We ran PET-OMat-S (machine-learned potential) on CoGe2 (space group P42/mnm) and found that its volume is 17.0 A^3/atom.
When Cr2TaMoC4 (space group Pmm2) (Pmm2 order with 44% unlike pairs) is calculated with r²SCAN, the volume is 9.7 A^3/atom.
When Hf3SSe2Te3 (space group P3m1) (+1.6% isotropic strain within the (0001) plane) is calculated with r2SCAN+rVV10, the volume is 28.0 A^3/atom.
We ran GGA-PBEsol on Zn4SSePo2 (space group I-42m) (+2% uniaxial strain parallel to [110]) and found that its volume is 25.7 A^3/atom.
We ran rev-vdW-DF2 on ReVS4 (space group R3m) and found that its volume is 16.6 A^3/atom.
When ZrSiO4 (space group R-3m) is calculated with LDA, the volume is 9.2 A^3/atom. In the lab, ZrSiO4 (I41/amd) shows a volume of 10.94 Å³/atom (diffraction).
When MgTl2SiTeSe3 (space group Cm) is calculated with r²SCAN, the volume is 28.7 A^3/atom.
We ran GGA-PBEsol on InZnVF6 (space group P312) (spins antiparallel between neighbouring (0001) planes) and found that its volume is 15.9 A^3/atom.